DFT results

formula	symmetry	case	method	remark	result	measured
HgAg2GeTeSe3 (11-1) surface	No. 8	-	r2SCAN+rVV10	perhaps lowered by a distortion	surface energy γ 0.38 J m⁻²	-
chalcopyrite lithium gallium ditelluride	-	-	G0W0 from r2SCAN	-	bandgap calculated with G0W0 2.96 eV	band gap = 2.31 eV (chalcopyrite)
GaCdSbTe	No. 31	-	HSE06+D3	-	calculated band-gap energy 1.25 eV	-
CuPt7	No. 225	-	r2SCAN	-	atomic volume 14.9 Å³ per atom	volume = 14.77 Å³/atom (diffraction)
Pt2BiO4	No. 88	-	r2SCAN	-	atomic volume 12.7 Å³ per atom	-
Pd13Mo3	No. 38	-	r2SCAN	-	bulk modulus B 203 GPa	-
2H-strontium nickelate	-	-	r2SCAN+U	-	volumetric mass density 5.44 g/cm^3; formation energy with respect to competing phases 17 meV per atom	-
W2CuGdO8	No. 2	-	r2SCAN+U	-	shear modulus 42 GPa; tensile modulus 112 GPa	-
ZrSr2O4	No. 55	-	the study of doping limits (r2SCAN, against HSE06's band edges)	-	p-type doping limit relative to the valence band maximum 1.05 eV; n-type Fermi-level limit below EC 0.22 eV	-
W2ZnCuSr4O12	No. 83	-	r2SCAN	-	maximum local magnetic moment 0.71 Bohr magnetons; saturation magnetization 0.00 T; lowest energy among non-FM spin configurations, referenced to FM -2 meV per magnetic atom	-
W2C	Pbcn	(111) surface	PBEsol	-	surface energy γ 3.07 J m⁻²	-
tausonite (strontium titanium trioxide)	-	Te_Ti center	the study of a defect (r2SCAN, against HSE06's band edges)	-	defect formation enthalpy at mid-gap EF under the growth conditions most favourable to the defect -1.08 eV	-
CdSiN2	No. 33	-	r2SCAN	-	volumetric mass density 5.91 g/cm^3; formation energy with respect to competing phases 17 meV per atom; cohesive energy (E_coh) 4.55 eV per atom	-
ordered Mg0.6Hg0.4Se (010) surface	No. 44	-	r2SCAN+rVV10	-	surface energy γ 0.46 J m⁻²	-
ordered CuInTe1.5S0.5	No. 5	-	r2SCAN+rVV10	-	volumetric mass density 5.86 g/cm^3; formation energy with respect to competing phases 20 meV per atom; cohesive energy (E_coh) 3.41 eV per atom	-
MoGaLaCaO6	No. 7	-	r2SCAN+U	the magnetic order is undecided	maximum local magnetic moment 1.08 Bohr magnetons; saturation magnetization 0.19 T; lowest energy among non-FM spin configurations, referenced to FM 1 meV per magnetic atom	-
SnCaBa	No. 62	-	r2SCAN	-	bulk modulus B 30 GPa	-
CaZn4O5	P3m1	-	a fit to the RPA's screening (on r2SCAN's bands)	-	inverse screening radius 1.35 Å⁻¹	-
Y2Ir2Ge	C2/c	-	r2SCAN	-	enthalpy of formation -0.95 eV per atom	-
AlZr4N2	No. 63	temperature: 1600	PET-MAD, by classical dynamics	-	mean CLTE, 300 K to 1600 K (MD, universal potential) 10.4 ppm/K	-
PbHf2	No. 194	-	r2SCAN	-	volumetric mass density 14.08 g/cm^3; formation energy with respect to competing phases 76 meV per atom; cohesive energy (E_coh) 5.23 eV per atom; DOS at EF 0.39 per eV per atom	-
Ga6Co5	No. 71	-	PBEsol	-	atomic volume 12.2 Å³ per atom	-
Y3Pt2Ga9	Immm	-	r2SCAN	-	bulk modulus B 99 GPa	-
In3Pd2Sc3	No. 189	-	r2SCAN	-	equilibrium crystal shape (ECS) elongation 1; flatness of the equilibrium crystal habit 1.035; percentage of total facet area from the dominant form in the equilibrium morphology 56 %; weighted surface energy of the Wulff shape 1.22 J m⁻²; nanoparticle formation energy (size 5 nm) -0.569 eV per atom; sphericity of the Wulff shape 0.95	-